Calculated properties

Co2Ni3Ag in P4/mmm, tetragonal (+1.5% (001) biaxial strain) was studied in MGGAC, where its density of states within about 0.2 eV of the Fermi energy equals 0.896 states/eV per atom, its DOS spin polarization near EF equals -69.18 % and its largest local spin magnetic moment μ_spin equals 2.027 Bohr magnetons.
RbTe in Pbam (on the lattice of CsTe) was studied in revPBE0, where its computed minimum direct band gap equals 2.414 eV.
Within PBEsol, Nb5Mo in Cmmm, orthorhombic (-1.2% [010] uniaxial strain) is found to have a density of states within about 0.2 eV of the Fermi energy of 1.222 states/eV per atom, a ΔE vs. the undeformed cell of 0.485 meV atom⁻¹ and a uniaxial tensile stress (negative in compression) of -0.599 GPa.
Within r2SCAN, LaRh2Zn4 in I4/mmm, tetragonal is found to have an enthalpy of formation of -0.42 eV per atom.
Within vdW-DF2, Sr2AsCl in R-3m (+3% biaxial strain in the (0001) plane) is found to have a ΔE vs. the undeformed cell of 10.29 meV atom⁻¹ and a direction-averaged in-plane stress σip (positive for tension) of 1.688 GPa.
Within PET-OMat-S (machine-learned potential), CdSm2Y in P4mm, tetragonal is found to have an elastic stiffness coefficient c44 of 33.17 GPa, a Hill-averaged Poisson ratio of 0.263, an aggregate compressional wave velocity VP of 3.197 km/s, a S-wave velocity of the polycrystalline material of 1.813 km/s and a Debye temperature from elastic constants of 192.3 K.
ordered In0.8Al0.2As in R3m, rhombohedral was studied in MACE-MPA-0 (machine-learned potential), where its frequency of the lowest Γ-point optical mode (negative values denote imaginary frequencies) equals 30.78 1/cm.
Rh4AgLi in Pmmm, orthorhombic was studied in WC, where its atomic volume equals 13.9 Å3/atom.
Within HISS, NbV2C2 in R-3m is found to have a density of states within about 0.2 eV of the Fermi energy of 0.327 states/eV per atom.
Within SCAN, CoSi2Al6 in P-62m, hexagonal is found to have an enthalpy of formation of -0.15 eV per atom.
PbSi3Ge4 in R3m, rhombohedral ((0001) biaxial strain, ε∥ = -2.25%, ε⊥ = 0) was studied in HSE06, where its density of states within about 0.2 eV of the Fermi energy equals 0.108 states/eV per atom, its ΔE vs. the undeformed cell equals 13.13 meV atom⁻¹ and its direction-averaged in-plane stress σip (positive for tension) equals -4.198 GPa.
LiAsF6 in Fm-3m, cubic was studied in r²SCAN+D3(BJ)-ATM, where its atomic volume equals 13.0 Å3/atom.
MgNbSb in P4/nmm, tetragonal was studied in r2SCAN, where its enthalpy of formation equals -0.34 eV per atom.
Sn4S5 in I4/m, tetragonal (+2.4% (110) biaxial strain) was studied in PBEsol, where its atomic volume equals 24.5 Å3/atom.
SrSnCl6 in Fm-3m, cubic was studied in PBEsol, where its enthalpy of formation equals -1.48 eV per atom.
Within r2SCAN, Y2CuAl in Fm-3m, cubic is found to have an atomic volume of 22.7 Å3/atom.
Within WC, TaRu in Pmmn (on the lattice of MoRu) is found to have a density of states within about 0.2 eV of the Fermi energy of 1.165 states/eV per atom and a ⟨vF⟩ of 3.833 10⁵ m/s.
Al2Ti4O11 in P-1 was studied in r²SCAN+D3(BJ), where its enthalpy of formation equals -3.15 eV per atom.
Within rVV10, AgAuS in P21/m (+1% biaxial strain in the (100) plane) is found to have a computed electronic band gap of 0.52 eV.
LaY2Tl3Se6 in C2/m, monoclinic was studied in PBEsol (remark: doubtful), where its CBM effective mass equals 0.85 m_0.
AlVO4 in Cmcm, orthorhombic was studied in LDA, where its static relative permittivity equals 9.0.
Sr3Sc4O9 in R3 was studied in r2SCAN, where its cell length a equals 5.671 Å, its lattice parameter c equals 23.61 Å, its ρ_calc equals 4.446 g cm⁻³ and its average nearest-neighbor distance equals 2.147 Å.
InGa3AsSb3 in R3m (-3% biaxial strain in the (0001) plane) was studied in PBEsol, where its atomic volume equals 27.3 Å3/atom.
Ti2NbSb in P4/mmm was studied in r2SCAN, where its density of states within about 0.2 eV of the Fermi energy equals 0.729 states/eV per atom, its ⟨vF⟩ equals 3.415 10⁵ m/s, its free-carrier plasma energy averaged over all directions equals 3.877 eV, its in-plane Drude plasma frequency equals 3.616 eV, its c-axis unscreened plasma energy equals 4.353 eV and its ρ0λ averaged over transport directions equals 13.42 10⁻¹⁶ Ω m².
Within PBEsol, Zr2Ni2GaSb in I-42d is found to have an atomic volume of 17.6 Å3/atom.
ordered AgInTe0.5S1.5 in C2, monoclinic (with the lattice vectors of Ag2Ga2TeS3) was studied in r2SCAN, where its computed electronic band gap equals 0.99 eV.
CH4 in C2/c, monoclinic (at 6 gigapascals) was studied in HSE06+D3, where its computed electronic band gap equals 9.89 eV.
Within B1WC, KSbS2 in C2/c (-0.75% uniaxial strain along [010]) is found to have a computed minimum direct band gap of 2.460 eV. Experiment gives unstrained KSbS2 (C2/c) a band gap of 1.67 eV (polycrystal, 300 K, database entry flagged as not calculated).
Within PBEsol, IrNiGe in P4/nmm, tetragonal is found to have an elastic stiffness coefficient c33 of 371.0 GPa, an elastic stiffness coefficient c44 of 10.34 GPa, a free-carrier plasma energy averaged over all directions of 3.562 eV, an in-plane Drude plasma frequency of 3.430 eV, a c-axis unscreened plasma energy of 3.812 eV and a ρ0λ averaged over transport directions of 10.67 10⁻¹⁶ Ω m².
Within PBEsol, Sr2CuO3 in Immm, orthorhombic (-1.2% (001) biaxial strain) (remark: without LO-TO splitting) is found to have a highest optical phonon frequency at Γ of 562 1/cm.
Within HSE06, LaYAgZn in F-43m, cubic is found to have a frequency of the lowest Γ-point optical mode (negative values denote imaginary frequencies) of 73.16 1/cm.
Within r²SCAN+rVV10, Mg2CoSn in P6_3/mmc, hexagonal (+2% [11-20] uniaxial strain) is found to have an atomic volume of 18.1 Å3/atom.